1. Mg-Ni-Zn compound Mg5NiZn4 [P4/mmm, #123]: PET-OMat-S (machine-learned potential) average volume per atom 17.1 Å3/atom
2. BaAlGaSe4 (barium aluminum gallium selenide) [Ama2, #40]: DFT (r2SCAN) average volume per atom 29.3 Å3/atom
3. LaNiRuGe2 (lanthanum nickel ruthenium germanide) [I-4m2, #119]: DFT (r2SCAN) average volume per atom 18.1 Å3/atom
4. Ca3W2N6 (calcium tungsten nitride) [I4/mmm, #139]: MACE-MPA-0 (machine-learned potential) average volume per atom 13.9 Å3/atom
5. PdBr3 [C2/m]: optB88-vdW average volume per atom 27.3 Å3/atom
6. kotulskite (palladium monotelluride) [P63/mmc, #194]: rev-vdW-DF2 average volume per atom 22.4 Å3/atom; vs experiment: volume = 21.17 Å³/atom (diffraction)
7. Ta4GaB (tantalum gallium boride) [P4/mcc, #124]: DFT-PBEsol average volume per atom 14.9 Å3/atom
8. CsRbPtC2 (cesium rubidium platinum carbide) [P3m1, #156]: DFT (r2SCAN) average volume per atom 27.9 Å3/atom
9. BiInSb2Se6 [Cm]: rVV10 average volume per atom 28.3 Å3/atom
10. CdGeAsP [I212121, #24]: DFT (r2SCAN) average volume per atom 23.8 Å3/atom
11. V2RuSi2 (vanadium ruthenium silicide) [P4/mbm, #127]: DFT-PBEsol average volume per atom 12.9 Å3/atom
12. Nb-Cr compound NbCr [Pm-3m, #221]: rVV10 average volume per atom 15.1 Å3/atom